Computed values

We ran HSE06 hybrid DFT on tetragonal K2RbOCl (space group P4/mbm) and found that its a-axis lattice constant is 7.172 Å, its lattice constant c is 5.560 Å, its ρ_calc is 2.498 g/cc and its average nearest-neighbour interatomic distance is 2.798 Å.

When tetragonal Cd2Sr2SiGe (space group P4mm) is calculated with mBEEF, the cell volume per atom is 26.2 A^3/atom.

When CaZnPH (space group R-3m) is calculated with DFT (PBEsol), the a-axis lattice constant is 3.975 Å, the lattice constant c is 28.17 Å, the ρ_calc is 3.552 g/cc and the average nearest-neighbour interatomic distance is 2.112 Å.

When wurtzite ZnTe (P = 1 GPa) is calculated with MACE-MPA-0 (machine-learned potential), the cell volume per atom is 29.3 A^3/atom. As measured, ZnTe (P63mc) at ambient pressure has a volume of 27.59 Å³/atom (diffraction).

We ran HSE06 hybrid DFT on orthorhombic BeRb2O2 (space group Ibam) and found that its electron band mass is 0.47 m_e.

When orthorhombic Cd2SrO3 (space group Immm) is calculated with r2SCAN meta-GGA, the hole effective mass mh* harmonically averaged over directions is 1.107 m_e.

When rhombohedral Ni3La2Ge (space group R-3m) is calculated with HSE06 hybrid DFT (remark: doubtful: it relaxed to a cell whose proportions differ from the given one's by over 8%), the frequency of the lowest Γ-point optical mode (negative values denote imaginary frequencies) is 13.57 cm-1.

When tetragonal AlMn2AgO4 (space group I-42m) is calculated with mBEEF (remark: not the ground state), the cell volume per atom is 13.1 A^3/atom.

We ran DFT (PBEsol) on tetragonal Rh3Ti5 (space group P4/mmm) (remark: without LO-TO splitting) and found that its top zone-centre optical mode is 317 cm-1.

We ran r2SCAN meta-GGA on TaPt8 (space group I4/mmm) (+1.6% uniaxial strain along [100]) and found that its lattice constant c is 3.895 Å, its ρ_calc is 20.75 g/cc, its average nearest-neighbour interatomic distance is 2.747 Å, its minimum distance from Pt to its nearest neighbors is 2.722 Å, its distance from platinum to the furthest atom in its first coordination sphere is 2.917 Å and its avg. transverse strain εT is -0.569 %.

When BeZn5O6 (space group P31m) is calculated with r2SCAN meta-GGA, the cell volume per atom is 10.8 A^3/atom.

We ran HSE06+D3(BJ) on monoclinic PtTiSSe3 (space group Pm) ((100) biaxial strain, ε = -0.75%) and found that its calculated bandgap is 0.26 eV.

We ran DFT (PBEsol) on monoclinic Sn2Tl2S3 (space group C2/m) and found that its compression modulus is 31 GPa.

We ran DFT-LDA on rock-salt HfN (remark: without LO-TO splitting) and found that its top zone-centre optical mode is 524 cm-1.

When BaCaIn2Al2Te8 (space group P422) is calculated with r2SCAN meta-GGA, the a-axis lattice constant is 8.451 Å, the lattice constant c is 7.047 Å, the ρ_calc is 4.889 g/cc, the average nearest-neighbour interatomic distance is 2.796 Å, the minimum distance from In to its nearest neighbors is 2.817 Å and the distance from indium to the furthest atom in its first coordination sphere is 2.817 Å.

When tetragonal Pt2Zr (space group I4/mmm) is calculated with PET-OMat-S (machine-learned potential) (remark: without LO-TO splitting), the top zone-centre optical mode is 162 cm-1.